Computed values

Formula  Symmetry  System  Theory  Remark  Result  observed
monoclinic CoPd  C2/m  -  DFT-r2SCAN  -  net moment 1.18 μB/atom  CoPd (Fm-3m): saturation moment per atom 1.16 μB (extrapolated to 0 K and infinite field, magnetic induction)
hexagonal ZrMoN$_{2}$  P$\bar{6}$m2  W$_{\mathrm{Mo}}$, 8.33% W-doped  DFT-PBEsol  -  density of states within about 0.4 eV of the Fermi level 0.422 states/eV per atom  -
HfSn2S5Se  Cm  sheet, 2 layers  DFT (LDA)  -  ionization energy 6.25 eV  -
Ta2C  -  (10-10) film, about 11 Å thick, with Mo for the outermost Ta  DFT-PBEsol  -  density of states within about 0.2 eV of the Fermi level 0.614 states/eV per atom  -
copper  -  (001) film, thickness: approx. 7 Å  DFT-PBE  -  work function 4.58 eV  -
HfIr2O8W  Pmmm, no. 47  -  DFT-PBEsol  -  energy of formation -1.78 eV/atom  -
antifluorite Li2S  Fm-3m  -  DFT-PBEsol  -  static permittivity 7.5  -
Na4SnS4  P-421c  (001) surface, 10.4 Å film  DFT-PBE  doubtful: it includes the strain energy of another functional's geometry  surface energy 0.40 J/m2  -
NaCl-type yttrium monoantimonide  -  -  DFT-PBEsol  -  density of states within about 0.2 eV of the Fermi level 0.149 states/eV per atom; mean Fermi velocity 7.474 10⁵ m/s  -
monoclinic TaMo$_{3}$Se$_{8}$  Cm  sheet, 2 ML  DFT (LDA)  -  density of states within about 0.2 eV of the Fermi level 0.397 states/eV per atom  -
monoclinic BNT  C2/m  -  DFT-PBE  -  energy of formation -2.43 eV/atom  -
tetragonal LiBe$_{2}$PbGe  P4/nmm  (100)-oriented surface, slab thickness = 5.9 Å  DFT-PBEsol  doubtful  density of states within about 0.2 eV of the Fermi level 0.322 states/eV per atom  -
orthorhombic Zr$_{3}$TiN$_{2}$  Amm2  (010)-oriented surface, slab thickness = 3.8 Å  DFT (LDA)  -  density of states within about 0.2 eV of the Fermi level 0.892 states/eV per atom  -
rock-salt ThN  Fm-3m  Cl substituting for N, 1 in 16  PBEsol+SOC  -  density of states within about 0.4 eV of the Fermi level 0.440 states/eV per atom  -
monoclinic Hf$_{3}$Zr$_{2}$N$_{5}$  C2/m  Sn$_{\mathrm{Hf}}$ (site 2 of 2), 1-in-9 replacement  DFT-PBEsol  -  density of states within about 0.4 eV of the Fermi level 0.294 states/eV per atom  -
ZB gallium monoarsenide  -  (110)-oriented surface, slab thickness = 14.2 Å  HSE06@PBE  -  calculated band gap 1.31 eV  bulk GaAs (zincblende, F-43m): band gap 1.42 eV (300 K, spectroscopic ellipsometry)
orthorhombic TaMo  Cmmm  (010)-oriented surface, slab thickness = 9.3 Å  DFT-PBE  -  density of states within about 0.2 eV of the Fermi level 0.818 states/eV per atom  -
hcp elemental cadmium  P6$_{3}$/mmc  (0001)-oriented surface, slab thickness = 22.6 Å  DFT-PBEsol  -  work function 3.92 eV  Cd (P63/mmc): work function 4.1 eV (average value)
orthorhombic iron monoboride  Pnma  (001)-oriented surface, slab thickness = 4.0 Å  DFT-PBEsol  -  density of states within about 0.2 eV of the Fermi level 0.413 states/eV per atom; spin polarisation near the Fermi level -34.52 %; largest spin moment on one atom 2.306 μB  -
Ti4PdPt3Ge4  P-43m  neutral Pt vacancy, 24-atom cell, from the pure elements  DFT-PBEsol  -  defect formation energy 3.15 eV  -
ThCd$_{2}$  -  (11-20) film, thickness: approx. 8 Å  LDA (VWN)  -  calculated band gap 0.00 eV  -
hexagonal TaPbSe$_{2}$  P$\bar{6}$m2  -  DFT-PBEsol  doubtful  density of states within about 0.4 eV of the Fermi level 0.379 states/eV per atom  -
monoclinic Bi$_{2}$InSbTe$_{6}$  Cm  sheet, 1-layer  PBE+D3(BJ)  -  cleavage energy 0.46 J/m2  -
L10 NiFe  P4/mmm  (110) surface, 5.2 Å film  DFT-PBEsol  -  density of states within about 0.2 eV of the Fermi level 1.028 states/eV per atom; spin polarisation near the Fermi level -59.54 %; largest spin moment on one atom 2.926 μB  -
monoclinic AlIn$_{3}$N$_{2}$P$_{2}$  Cm  -  DFT-PBE  -  calculated band gap 0.00 eV  -
monoclinic SnSSe  Cm  -  PBE+D3(BJ)  -  calculated band gap 0.73 eV  SnSSe (alloy, P-3m1): band gap 1.59 eV (nanostructure, diffuse reflectance)
tetragonal LaOBiS$_{2}$  -  sheet, 2 ML  PBE+D3  -  ionization energy 5.27 eV  -
orthorhombic TiNbSi$_{4}$  Amm2  (010)-oriented surface, slab thickness = 5.3 Å  PET-MAD-S 1.6 (machine-learned potential)  -  surface energy 2.23 J/m2  -
rhombohedral diantimony tritelluride  R$\bar{3}$m  sheet, 1-layer  PBEsol+D3(BJ)  -  electron affinity 4.00 eV  -
trigonal HfSeTe  P3m1  sheet, 1-layer  DFT (LDA)  doubtful: it includes the strain energy of another functional's geometry  energy of formation -1.00 eV/atom  -
B1 chromium monocarbide  -  vanadium substitutional on Cr, 1-in-16 replacement  PET-OMat-S (machine-learned potential)  -  substitution energy -1.05 eV  -
BaPbHfSnO6  I-4  -  optB86b-vdW  doubtful  hole mass (harmonic mean over directions) 2.215 m_e  -